Q: What does r²SCAN give for AuC2SbTi4 (space group P-6m2)?
A: The DOS within ~0.2 eV of EF is 0.585 states/eV per atom.

Q: What does GGA-PBEsol give for AlAs4Ga2In (space group R3m)?
A: The formation energy is -0.30 eV atom⁻¹.

Task: estimate the r²SCAN result for Hg2InRbSe4 (space group I222).
Answer: conduction-band effective mass 0.28 m0

Task: estimate the r²SCAN result for KNaO6Ta2 (space group Fm-3m).
Answer: formation energy -2.93 eV atom⁻¹

Q: What does HSE give for TaSb2 (space group P4/nmm)?
A: The calculated band-gap energy is 0.00 eV.
As measured, TaSb2 (C2/m) has a band gap of 0 eV (a metal, no gap).

Task: estimate the GGA-PBEsol result for InLu2 (space group P63/mmc).
Answer: lowest Γ-point phonon frequency excluding acoustic modes (imaginary reported as negative) 46.59 cm⁻¹

Task: estimate the r²SCAN result for Ca2FN2 (space group C2/c) (+2% biaxial strain parallel to (001)).
Answer: maximum first-shell N–neighbour separation r_max 1.330 Å and lattice strain perpendicular to the (001) planes -1.179 %

Task: estimate the GGA-PBEsol result for Ge2Si (space group I4/mcm).
Answer: lowest Γ-point phonon frequency excluding acoustic modes (imaginary reported as negative) -54.04 cm⁻¹